sodium copper sulfide NaCuS (P4/nmm), +3% biaxial strain in the (001) plane, other dimensions held by LDA => E_strain 11.17 meV/atom, average in-plane stress (tensile positive) 3.724 GPa
zirconium palladium selenide ZrPdSe4 (P2/m), -1.2% uniaxial strain along [001] by r²SCAN+rVV10 => density of states N(E) averaged over approximately E_F ± 0.2 eV 0.238 states/eV per atom
K2TaSbO6 (Fm-3m) by PBEsol => calculated E_g 2.6 eV
tantalum lead selenide TaPbSe2 (P-6m2) by r2SCAN => average volume per atom 25 A^3/atom [experimental value: volume = 23.96 Å³/atom (diffraction)]